First-principles data

compound  space group  case  method  calculated band gap [eV]  measured
monoclinic SbSe$_{2}$  C2/m, monoclinic  -  DD-RSH-CAM with spin-orbit coupling  1.08  -
α-gallium sesquioxide  -  -  r2SCAN  3.55  band gap = 5.1 eV (α, corundum)
Mg3BN3  P63/mmc  start: r²SCAN  GW (G₀W₀@r²SCAN)  3.29  -
rhombohedral CaPb$_{2}$Br$_{6}$  R-3m, rhombohedral  -  HSE06  3.52  -
rhombohedral CuTaO$_{3}$  R-3c, rhombohedral  -  HSE06  2.20  band gap = 2.23 eV (powder, diffuse reflectance)
Ag8Hg3Ge4MoTe8S8  P1  -  HSE06  0.00  -
hexagonal NbNiOs  P6$_{3}$/mmc, hexagonal  -  r²SCAN+rVV10  0.00  -
orthorhombic MnW$_{23}$N$_{48}$  C222, orthorhombic  -  HSE06  0.48  -